Ba2NbSnO6 (space group P4/mmm), (001) in-plane biaxial strain of -1.5% by DFT-PBEsol => lattice constant a 4.086 Å, D_calc 6.924 g/cm^3, average distance from each atom to its closest neighbor 2.203 Å, minimum first-shell distance around O 2.012 Å
Ti4C3 (space group R-3m), +3% biaxial strain in the (10-10) plane by DFT-PBEsol => lattice constant a 3.431 Å, lattice parameter c 24.95 Å, D_calc 4.305 g/cm^3, average distance from each atom to its closest neighbor 2.061 Å, minimum first-shell distance around C 2.023 Å, longest C bond length in the first coordination shell 2.260 Å
TmMn2C2 (space group Fddd) by DFT-PBE => lattice constant a 6.207 Å, b-axis length 8.279 Å, lattice parameter c 8.809 Å
PdNiGe (space group P4/nmm) by DFT-PBE => lattice constant a 3.640 Å, lattice parameter c 6.301 Å, D_calc 9.458 g/cm^3, average distance from each atom to its closest neighbor 2.421 Å; vs lab value: a = 3.595, c = 6.272 Å (PbFCl type, X-ray diffraction), density = 9.74 g/cm³ (PbFCl type, X-ray density, X-ray diffraction)
Sc3C2Cl (space group P-3m1) by DFT-r2SCAN => lattice constant a 3.401 Å, lattice parameter c 9.041 Å, D_calc 3.563 g/cm^3, average distance from each atom to its closest neighbor 2.354 Å
Fe2Pt3Ni3 (space group P4mm), ε_[001] = -1%, uniaxial by DFT-PBEsol => lattice constant a 3.752 Å, lattice parameter c 7.120 Å, D_calc 14.46 g/cm^3, average distance from each atom to its closest neighbor 2.512 Å, minimum first-shell distance around Fe 2.446 Å, longest Fe bond length in the first coordination shell 2.742 Å
β-FeB, (001) in-plane biaxial strain of +1% by DFT-PBE => lattice constant a 5.467 Å, b-axis length 2.975 Å, lattice parameter c 3.965 Å, D_calc 6.865 g/cm^3, average distance from each atom to its closest neighbor 1.965 Å, minimum first-shell distance around B 1.800 Å; vs lab value: FeB (Pnma): a = 5.501, b = 2.948, c = 4.06 Å (powder X-ray diffraction, on the paper's own axes); unstrained FeB (Pnma): density = 6.75 g/cm³
InGa2PAs2 (space group P3m1), +1% uniaxial strain along [11-20] by DFT-PBE => lattice constant a 4.108 Å, lattice parameter c 10.11 Å, D_calc 4.859 g/cm^3, average distance from each atom to its closest neighbor 2.496 Å, minimum first-shell distance around In 2.578 Å, longest In bond length in the first coordination shell 2.598 Å
Ta2WGe6 (space group C222) by DFT-PBE => lattice constant a 4.958 Å, b-axis length 8.657 Å, lattice parameter c 6.757 Å, D_calc 11.24 g/cm^3, average distance from each atom to its closest neighbor 2.661 Å, minimum first-shell distance around W 2.658 Å
AlGaB2N4 (space group Amm2) by DFT-PBEsol => lattice constant a 2.805 Å, b-axis length 5.604 Å, lattice parameter c 8.353 Å, D_calc 4.409 g/cm^3, average distance from each atom to its closest neighbor 1.692 Å
Ta4Co2C (space group Fd-3m) by DFT-PBE => lattice constant a 11.66 Å; vs lab value: a = 11.59 Å (eta (filled Ti2Ni type))
Y3Ni13B2 (space group P6/mmm), under 3 GPa pressure by DFT-PBEsol => lattice constant a 4.845 Å, lattice parameter c 10.73 Å, D_calc 8.000 g/cm^3, average distance from each atom to its closest neighbor 2.291 Å, minimum first-shell distance around Y 2.797 Å, longest Y bond length in the first coordination shell 3.187 Å; vs lab value: Y3Ni13B2 (P6/mmm) at ambient pressure: a = 4.959, c = 10.919 Å (233 K, neutron powder diffraction)
SnCO4 (space group I-4), +2.4% biaxial strain in the (001) plane by DFT-PBE => lattice constant a 4.958 Å, lattice parameter c 6.472 Å, D_calc 4.064 g/cm^3, average distance from each atom to its closest neighbor 1.505 Å, minimum first-shell distance around Sn 2.003 Å, longest Sn bond length in the first coordination shell 2.003 Å
ZrTiN2 (space group P4/mmm) by DFT-PBEsol => lattice constant a 3.120 Å, lattice parameter c 4.400 Å, D_calc 6.479 g/cm^3, average distance from each atom to its closest neighbor 2.200 Å, minimum first-shell distance around Zr 2.200 Å, longest Zr bond length in the first coordination shell 2.206 Å
K2NaAs (space group P63/mmc) by DFT-PBEsol => lattice constant a 5.307 Å, lattice parameter c 10.43 Å, D_calc 2.300 g/cm^3, average distance from each atom to its closest neighbor 3.251 Å
double perovskite Cs2CuBiCl6, under 4 GPa pressure by DFT-PBEsol => lattice constant a 10.06 Å, D_calc 4.899 g/cm^3, average distance from each atom to its closest neighbor 2.640 Å, minimum first-shell distance around Cl 2.375 Å, longest Cl bond length in the first coordination shell 2.655 Å, volume strain εV -8.549 %
kesterite Cu2ZnSnSe4, ε_[001] = -0.75%, uniaxial by DFT-PBE => lattice constant a 5.785 Å, lattice parameter c 11.44 Å, D_calc 5.439 g/cm^3, average distance from each atom to its closest neighbor 2.468 Å, minimum first-shell distance around Sn 2.619 Å, longest Sn bond length in the first coordination shell 2.619 Å; vs lab value: unstrained Cu2ZnSnSe4 (I-4): density = 5.67 g/cm³; unstrained Cu2ZnSnSe4 (tetragonal, I-4): a = 5.681 Å
Bi2MnFeO6 (space group R3) by DFT-PBEsol => lattice constant a 5.492 Å, lattice parameter c 13.41 Å, D_calc 8.882 g/cm^3, average distance from each atom to its closest neighbor 2.021 Å
In2BSb3 (space group P-3m1), -1% biaxial strain in the (11-20) plane by DFT-r2SCAN => lattice constant a 3.445 Å, lattice parameter c 13.86 Å, D_calc 7.003 g/cm^3, average distance from each atom to its closest neighbor 2.873 Å, minimum first-shell distance around In 3.324 Å, longest In bond length in the first coordination shell 3.489 Å
Cd3InScO6 (space group R3m), under 10 GPa pressure by DFT-PBEsol => lattice constant a 3.432 Å, lattice parameter c 44.08 Å, D_calc 6.570 g/cm^3, average distance from each atom to its closest neighbor 2.100 Å, average distance from the Sc site to its 6 nearest neighbors 2.170 Å
TaO2Cl (space group P42/mmc), under 4.5 GPa pressure by DFT-PBE => lattice constant a 4.408 Å, lattice parameter c 7.686 Å, D_calc 5.525 g/cm^3, average distance from each atom to its closest neighbor 2.063 Å, average distance from the Cl site to its 2 nearest neighbors 2.204 Å
TiSiC2 (space group P63mc) by DFT-PBE => lattice constant a 3.237 Å, lattice parameter c 10.41 Å, D_calc 3.515 g/cm^3, average distance from each atom to its closest neighbor 1.925 Å
K2S (space group P63/mmc) by DFT-PBEsol => lattice constant a 5.204 Å, D_calc 2.229 g/cm^3, average distance from each atom to its closest neighbor 3.162 Å; vs lab value: K2S (fluorite, Fm-3m): density = 1.8 g/cm³ (X-ray)
Mo2Se3Te (space group P3m1) by PBE+D3(BJ) => lattice constant a 3.331 Å, lattice parameter c 12.96 Å, D_calc 7.416 g/cm^3, average distance from each atom to its closest neighbor 2.562 Å, minimum first-shell distance around Te 2.703 Å, longest Te bond length in the first coordination shell 2.703 Å
purple plague (AuAl2) (space group Fm-3m) by DFT-PBEsol => lattice constant a 6.001 Å, D_calc 7.711 g/cm^3, average distance from each atom to its closest neighbor 2.599 Å; vs lab value: a = 5.997 Å (293 K, specimen composition Al1.95Au, X-ray diffraction), density = 7.5 g/cm³ (C1)
Pb4SSeTe2 (space group C2/m), ε_[100] = -0.75%, uniaxial by DFT (LDA) => lattice constant a 14.33 Å, b-axis length 4.378 Å, lattice parameter c 7.570 Å, D_calc 8.486 g/cm^3, average distance from each atom to its closest neighbor 3.020 Å, minimum first-shell distance around S 2.956 Å
CuCr2S4 (space group Fd-3m) by DFT-PBE => lattice constant a 9.846 Å, D_calc 4.116 g/cm^3, average distance from each atom to its closest neighbor 2.302 Å, shortest distance between copper and a neighbouring atom 2.269 Å; vs lab value: a = 9.82 Å (spinel)
Hf2Ti2VN5 (space group I4/mmm), under 16 GPa pressure by DFT-PBEsol => lattice constant a 3.013 Å, lattice parameter c 21.16 Å, D_calc 9.920 g/cm^3, average distance from each atom to its closest neighbor 2.046 Å, minimum first-shell distance around Hf 2.125 Å, longest Hf bond length in the first coordination shell 2.270 Å
VMo4Si3 (space group I4/mcm) by DFT-PBE => lattice constant a 9.650 Å, lattice parameter c 4.834 Å
Ag3Cu3Sn2 (space group Pmm2), -1% biaxial strain in the (001) plane by DFT-PBEsol => lattice constant a 4.441 Å, b-axis length 5.746 Å, lattice parameter c 5.033 Å, D_calc 9.720 g/cm^3, average distance from each atom to its closest neighbor 2.725 Å, minimum first-shell distance around Ag 2.719 Å
cubic Li3Bi by DFT-PBEsol => lattice constant a 6.672 Å, D_calc 5.138 g/cm^3, average distance from each atom to its closest neighbor 2.889 Å; vs lab value: a = 6.722 Å (Fe3Si type), density = 5.03 g/cm³ (cubic, X-ray)
PtCo2NiB4 (space group Pm), (100) in-plane biaxial strain of -1.5% by DFT-r2SCAN => lattice constant a 4.020 Å, b-axis length 3.003 Å, lattice parameter c 5.565 Å, D_calc 10.26 g/cm^3, average distance from each atom to its closest neighbor 1.956 Å, minimum first-shell distance around Ni 2.074 Å